{"compound": "Al2GeS", "space_group": "I-42d, #122", "system": "element: Al", "method": "r2SCAN+rVV10, harmonic", "lowest Γ-point optical phonon frequency (r2SCAN, negative if imaginary) [cm-1]": 102, "frequency of the top phonon branch at Γ at the r2SCAN level, ignoring LO-TO splitting [cm-1]": 402, "lowest r2SCAN vibrational frequency among modes that double the unit cell (negative for an imaginary mode) [cm-1]": 75, "frequency of the most unstable phonon mode from r2SCAN (negative, or 0 if all modes are stable) [cm-1]": 0, "highest phonon frequency calculated with r2SCAN [cm-1]": 430, "average phonon frequency (r2SCAN) [cm-1]": 247}
{"compound": "AuSb", "space_group": "Fm-3m, #225", "method": "r2SCAN+rVV10, harmonic", "lowest Γ-point optical phonon frequency (r2SCAN, negative if imaginary) [cm-1]": 122, "frequency of the top phonon branch at Γ at the r2SCAN level, ignoring LO-TO splitting [cm-1]": 122, "lowest r2SCAN vibrational frequency among modes that double the unit cell (negative for an imaginary mode) [cm-1]": 38, "frequency of the most unstable phonon mode from r2SCAN (negative, or 0 if all modes are stable) [cm-1]": 0, "highest phonon frequency calculated with r2SCAN [cm-1]": 139, "average phonon frequency (r2SCAN) [cm-1]": 86}
{"compound": "GeSe", "space_group": "Cmcm, #63", "method": "r2SCAN+D4, harmonic", "lowest Γ-point optical phonon frequency (r2SCAN, negative if imaginary) [cm-1]": 22, "frequency of the top phonon branch at Γ at the r2SCAN level, ignoring LO-TO splitting [cm-1]": 324, "lowest r2SCAN vibrational frequency among modes that double the unit cell (negative for an imaginary mode) [cm-1]": 19, "frequency of the most unstable phonon mode from r2SCAN (negative, or 0 if all modes are stable) [cm-1]": 0, "highest phonon frequency calculated with r2SCAN [cm-1]": 324, "average phonon frequency (r2SCAN) [cm-1]": 162, "measured": "GeSe (gamma, hexagonal layered, P63mc): highest zone-centre phonon = 269 cm⁻¹ (Raman spectroscopy)"}
{"compound": "FeZn2", "space_group": "Cmcm, #63", "method": "r2SCAN, harmonic", "lowest Γ-point optical phonon frequency (r2SCAN, negative if imaginary) [cm-1]": 56, "frequency of the top phonon branch at Γ at the r2SCAN level, ignoring LO-TO splitting [cm-1]": 265, "lowest r2SCAN vibrational frequency among modes that double the unit cell (negative for an imaginary mode) [cm-1]": -35, "frequency of the most unstable phonon mode from r2SCAN (negative, or 0 if all modes are stable) [cm-1]": -35, "highest phonon frequency calculated with r2SCAN [cm-1]": 272}
{"compound": "Sc2PbS", "space_group": "R-3m, #166", "method": "r2SCAN, harmonic", "lowest Γ-point optical phonon frequency (r2SCAN, negative if imaginary) [cm-1]": 76, "frequency of the top phonon branch at Γ at the r2SCAN level, ignoring LO-TO splitting [cm-1]": 353, "lowest r2SCAN vibrational frequency among modes that double the unit cell (negative for an imaginary mode) [cm-1]": 43, "frequency of the most unstable phonon mode from r2SCAN (negative, or 0 if all modes are stable) [cm-1]": 0, "highest phonon frequency calculated with r2SCAN [cm-1]": 360, "average phonon frequency (r2SCAN) [cm-1]": 185}
{"compound": "Ra4ZrO6", "space_group": "R-3c", "method": "r2SCAN, harmonic", "lowest Γ-point optical phonon frequency (r2SCAN, negative if imaginary) [cm-1]": 36, "frequency of the top phonon branch at Γ at the r2SCAN level, ignoring LO-TO splitting [cm-1]": 555, "lowest r2SCAN vibrational frequency among modes that double the unit cell (negative for an imaginary mode) [cm-1]": 31, "frequency of the most unstable phonon mode from r2SCAN (negative, or 0 if all modes are stable) [cm-1]": 0, "highest phonon frequency calculated with r2SCAN [cm-1]": 559, "average phonon frequency (r2SCAN) [cm-1]": 214}
{"compound": "LuAl(BO3)2", "space_group": "R-3, #148", "method": "r2SCAN, harmonic", "lowest Γ-point optical phonon frequency (r2SCAN, negative if imaginary) [cm-1]": 141, "frequency of the top phonon branch at Γ at the r2SCAN level, ignoring LO-TO splitting [cm-1]": 1261, "lowest r2SCAN vibrational frequency among modes that double the unit cell (negative for an imaginary mode) [cm-1]": 73, "frequency of the most unstable phonon mode from r2SCAN (negative, or 0 if all modes are stable) [cm-1]": 0, "highest phonon frequency calculated with r2SCAN [cm-1]": 1412, "average phonon frequency (r2SCAN) [cm-1]": 559}
{"compound": "B20 RuGe", "space_group": "P213", "system": "element: Ge", "method": "r2SCAN, harmonic", "lowest Γ-point optical phonon frequency (r2SCAN, negative if imaginary) [cm-1]": 120, "frequency of the top phonon branch at Γ at the r2SCAN level, ignoring LO-TO splitting [cm-1]": 298, "lowest r2SCAN vibrational frequency among modes that double the unit cell (negative for an imaginary mode) [cm-1]": 96, "frequency of the most unstable phonon mode from r2SCAN (negative, or 0 if all modes are stable) [cm-1]": 0, "highest phonon frequency calculated with r2SCAN [cm-1]": 314, "average phonon frequency (r2SCAN) [cm-1]": 193}
{"compound": "PbAl2O(BO3)2", "space_group": "R32", "method": "r2SCAN, harmonic", "lowest Γ-point optical phonon frequency (r2SCAN, negative if imaginary) [cm-1]": 34, "frequency of the top phonon branch at Γ at the r2SCAN level, ignoring LO-TO splitting [cm-1]": 1282, "lowest r2SCAN vibrational frequency among modes that double the unit cell (negative for an imaginary mode) [cm-1]": 14, "frequency of the most unstable phonon mode from r2SCAN (negative, or 0 if all modes are stable) [cm-1]": 0, "highest phonon frequency calculated with r2SCAN [cm-1]": 1391, "average phonon frequency (r2SCAN) [cm-1]": 526}
{"compound": "Hg3BeS4", "space_group": "I-42m, #121", "method": "r2SCAN, harmonic", "lowest Γ-point optical phonon frequency (r2SCAN, negative if imaginary) [cm-1]": 28, "frequency of the top phonon branch at Γ at the r2SCAN level, ignoring LO-TO splitting [cm-1]": 489, "lowest r2SCAN vibrational frequency among modes that double the unit cell (negative for an imaginary mode) [cm-1]": 22, "frequency of the most unstable phonon mode from r2SCAN (negative, or 0 if all modes are stable) [cm-1]": 0, "highest phonon frequency calculated with r2SCAN [cm-1]": 512, "average phonon frequency (r2SCAN) [cm-1]": 202}
{"compound": "Lu2CBi", "space_group": "P63/mmc, #194", "method": "r2SCAN, harmonic", "lowest Γ-point optical phonon frequency (r2SCAN, negative if imaginary) [cm-1]": 35, "frequency of the top phonon branch at Γ at the r2SCAN level, ignoring LO-TO splitting [cm-1]": 495, "lowest r2SCAN vibrational frequency among modes that double the unit cell (negative for an imaginary mode) [cm-1]": 21, "frequency of the most unstable phonon mode from r2SCAN (negative, or 0 if all modes are stable) [cm-1]": 0, "highest phonon frequency calculated with r2SCAN [cm-1]": 532, "average phonon frequency (r2SCAN) [cm-1]": 190}
{"compound": "AuInAl", "space_group": "P4/nmm, #129", "method": "r2SCAN, harmonic", "lowest Γ-point optical phonon frequency (r2SCAN, negative if imaginary) [cm-1]": 73, "frequency of the top phonon branch at Γ at the r2SCAN level, ignoring LO-TO splitting [cm-1]": 267, "lowest r2SCAN vibrational frequency among modes that double the unit cell (negative for an imaginary mode) [cm-1]": 44, "frequency of the most unstable phonon mode from r2SCAN (negative, or 0 if all modes are stable) [cm-1]": 0, "highest phonon frequency calculated with r2SCAN [cm-1]": 294, "average phonon frequency (r2SCAN) [cm-1]": 148}
{"compound": "InAsTe3", "space_group": "R3m, #160", "method": "r2SCAN+rVV10, harmonic", "lowest Γ-point optical phonon frequency (r2SCAN, negative if imaginary) [cm-1]": 39, "frequency of the top phonon branch at Γ at the r2SCAN level, ignoring LO-TO splitting [cm-1]": 188, "lowest r2SCAN vibrational frequency among modes that double the unit cell (negative for an imaginary mode) [cm-1]": -16, "frequency of the most unstable phonon mode from r2SCAN (negative, or 0 if all modes are stable) [cm-1]": -16, "highest phonon frequency calculated with r2SCAN [cm-1]": 189}
{"compound": "CaCu2SiSeS3", "space_group": "Cm", "method": "r2SCAN, harmonic", "lowest Γ-point optical phonon frequency (r2SCAN, negative if imaginary) [cm-1]": 56, "frequency of the top phonon branch at Γ at the r2SCAN level, ignoring LO-TO splitting [cm-1]": 515, "lowest r2SCAN vibrational frequency among modes that double the unit cell (negative for an imaginary mode) [cm-1]": -9, "highest phonon frequency calculated with r2SCAN [cm-1]": 543}
{"compound": "HfIr2Zn", "space_group": "Fm-3m, #225", "method": "r2SCAN, harmonic", "lowest Γ-point optical phonon frequency (r2SCAN, negative if imaginary) [cm-1]": 158, "frequency of the top phonon branch at Γ at the r2SCAN level, ignoring LO-TO splitting [cm-1]": 177, "lowest r2SCAN vibrational frequency among modes that double the unit cell (negative for an imaginary mode) [cm-1]": 78, "frequency of the most unstable phonon mode from r2SCAN (negative, or 0 if all modes are stable) [cm-1]": 0, "highest phonon frequency calculated with r2SCAN [cm-1]": 219, "average phonon frequency (r2SCAN) [cm-1]": 144}
{"compound": "InSn2Te3", "space_group": "P-3m1, #164", "method": "r2SCAN+rVV10, harmonic", "lowest Γ-point optical phonon frequency (r2SCAN, negative if imaginary) [cm-1]": 60, "frequency of the top phonon branch at Γ at the r2SCAN level, ignoring LO-TO splitting [cm-1]": 131, "lowest r2SCAN vibrational frequency among modes that double the unit cell (negative for an imaginary mode) [cm-1]": 22, "frequency of the most unstable phonon mode from r2SCAN (negative, or 0 if all modes are stable) [cm-1]": 0, "highest phonon frequency calculated with r2SCAN [cm-1]": 132, "average phonon frequency (r2SCAN) [cm-1]": 80}
{"compound": "D03 Fe3Al", "method": "r2SCAN, harmonic", "lowest Γ-point optical phonon frequency (r2SCAN, negative if imaginary) [cm-1]": 186, "frequency of the top phonon branch at Γ at the r2SCAN level, ignoring LO-TO splitting [cm-1]": 356, "lowest r2SCAN vibrational frequency among modes that double the unit cell (negative for an imaginary mode) [cm-1]": 78, "frequency of the most unstable phonon mode from r2SCAN (negative, or 0 if all modes are stable) [cm-1]": -64, "highest phonon frequency calculated with r2SCAN [cm-1]": 367}
{"compound": "MoSi2-type Ti2Zn", "method": "r2SCAN, harmonic", "lowest Γ-point optical phonon frequency (r2SCAN, negative if imaginary) [cm-1]": 195, "frequency of the top phonon branch at Γ at the r2SCAN level, ignoring LO-TO splitting [cm-1]": 288, "lowest r2SCAN vibrational frequency among modes that double the unit cell (negative for an imaginary mode) [cm-1]": 40, "frequency of the most unstable phonon mode from r2SCAN (negative, or 0 if all modes are stable) [cm-1]": 0, "highest phonon frequency calculated with r2SCAN [cm-1]": 292, "average phonon frequency (r2SCAN) [cm-1]": 187}
{"compound": "Y2ZnN", "space_group": "Cmcm", "system": "element: Zn", "method": "r2SCAN, harmonic", "lowest Γ-point optical phonon frequency (r2SCAN, negative if imaginary) [cm-1]": 69, "frequency of the top phonon branch at Γ at the r2SCAN level, ignoring LO-TO splitting [cm-1]": 415, "lowest r2SCAN vibrational frequency among modes that double the unit cell (negative for an imaginary mode) [cm-1]": -6, "highest phonon frequency calculated with r2SCAN [cm-1]": 475}
{"compound": "Ti3ON3", "space_group": "I-43m, #217", "method": "r2SCAN, harmonic", "lowest Γ-point optical phonon frequency (r2SCAN, negative if imaginary) [cm-1]": 96, "frequency of the top phonon branch at Γ at the r2SCAN level, ignoring LO-TO splitting [cm-1]": 650, "lowest r2SCAN vibrational frequency among modes that double the unit cell (negative for an imaginary mode) [cm-1]": 88, "frequency of the most unstable phonon mode from r2SCAN (negative, or 0 if all modes are stable) [cm-1]": 0, "highest phonon frequency calculated with r2SCAN [cm-1]": 683, "average phonon frequency (r2SCAN) [cm-1]": 402}
{"compound": "CuGa3As2Te2", "space_group": "P-4m2, #115", "method": "r2SCAN, harmonic", "lowest Γ-point optical phonon frequency (r2SCAN, negative if imaginary) [cm-1]": 52, "frequency of the top phonon branch at Γ at the r2SCAN level, ignoring LO-TO splitting [cm-1]": 258, "lowest r2SCAN vibrational frequency among modes that double the unit cell (negative for an imaginary mode) [cm-1]": 35, "frequency of the most unstable phonon mode from r2SCAN (negative, or 0 if all modes are stable) [cm-1]": 0, "highest phonon frequency calculated with r2SCAN [cm-1]": 269, "average phonon frequency (r2SCAN) [cm-1]": 155}
{"compound": "GaSiS3", "space_group": "P-31m, #162", "method": "r2SCAN+rVV10, harmonic", "lowest Γ-point optical phonon frequency (r2SCAN, negative if imaginary) [cm-1]": 79, "frequency of the top phonon branch at Γ at the r2SCAN level, ignoring LO-TO splitting [cm-1]": 591, "lowest r2SCAN vibrational frequency among modes that double the unit cell (negative for an imaginary mode) [cm-1]": 20, "frequency of the most unstable phonon mode from r2SCAN (negative, or 0 if all modes are stable) [cm-1]": 0, "highest phonon frequency calculated with r2SCAN [cm-1]": 596, "average phonon frequency (r2SCAN) [cm-1]": 261}
{"compound": "Y5AsS4", "space_group": "I4/m, #87", "system": "element: Y", "method": "r2SCAN, harmonic", "lowest Γ-point optical phonon frequency (r2SCAN, negative if imaginary) [cm-1]": 100, "frequency of the top phonon branch at Γ at the r2SCAN level, ignoring LO-TO splitting [cm-1]": 282, "lowest r2SCAN vibrational frequency among modes that double the unit cell (negative for an imaginary mode) [cm-1]": 63, "frequency of the most unstable phonon mode from r2SCAN (negative, or 0 if all modes are stable) [cm-1]": 0, "highest phonon frequency calculated with r2SCAN [cm-1]": 284, "average phonon frequency (r2SCAN) [cm-1]": 185}
{"compound": "Zr3CuC", "space_group": "Cmcm, #63", "method": "r2SCAN, harmonic", "lowest Γ-point optical phonon frequency (r2SCAN, negative if imaginary) [cm-1]": 91, "frequency of the top phonon branch at Γ at the r2SCAN level, ignoring LO-TO splitting [cm-1]": 544, "lowest r2SCAN vibrational frequency among modes that double the unit cell (negative for an imaginary mode) [cm-1]": 52, "frequency of the most unstable phonon mode from r2SCAN (negative, or 0 if all modes are stable) [cm-1]": 0, "highest phonon frequency calculated with r2SCAN [cm-1]": 550, "average phonon frequency (r2SCAN) [cm-1]": 232}